DFT results

| Formula | Symmetry | Case | Functional | Calculated Eg [eV] | lab value |
|---|---|---|---|---|---|
| Ti2KCsO12I2 | C2, no. 5 | under biaxial strain of +2.4% in the (001) plane | DFT (r2SCAN) | 2.48 | - |
| scheelite LuNbO4 | I41/a | - | hybrid DFT (HSE06) | 5.50 | - |
| Ga3As2Sb | P-3m1, no. 164 | in the In3As2Sb lattice | hybrid DFT (HSE06) | 0.00 | - |
| Sb2O3 | P6_3mc, no. 186 | - | SOGGA11-X | 3.23 | Sb2O3 (senarmontite, Fd-3m): band gap = 4.2 eV |
| lead mercury zinc sulfide Pb3HgZnS5 | R3m, no. 160 | - | hybrid DFT (HSE06) | 1.40 | - |
| Mn-Pd compound MnPd2 | Cmcm, no. 63 | in the MnFe2 lattice | hybrid DFT (HSE06) | 0.00 | - |
| Pt-Cu compound Pt3Cu2 | R-3m, no. 166 | at p = 20 GPa | DFT-PBEsol | 0.00 | - |
| Ir-Cu compound IrCu4 | Immm, no. 71 | in the IrNi4 lattice | TASK | 0.00 | - |
| Al2P4N3As3 | Amm2, no. 38 | - | DFT (LDA) | 0.00 | - |
| MgZnV2O6 | Amm2 | spins 120° spiral | PBEsol+U | 2.25 | - |
| InGa4PAs4 | R3m | at 2 GPa | evGW0@PBEsol | 1.18 | - |
| Sc6SnGeN | F-43m | - | DFT (r2SCAN) | 0.00 | - |
| CoLiC4O4 | P-43m, no. 215 | at p = 8 GPa | EV93 | 4.28 | - |
| cubic perovskite FeSrO3 | Pm-3m, no. 221 | under biaxial strain of +1% in the (001) plane | hybrid DFT (HSE06) | 0.00 | FeSrO3 (Pm-3m): band gap = 0.0 eV (film, ellipsometry) |
| Hf-Nb-Al compound Hf2NbAl | Cmcm, no. 63 | -3% axial strain in the [001] direction | hybrid DFT (HSE06) | 0.00 | - |
| Ca2NiAu3Ga4 | P-4m2 | +3.6% biaxial strain in the (100) plane | DFT (r2SCAN) | 0.00 | - |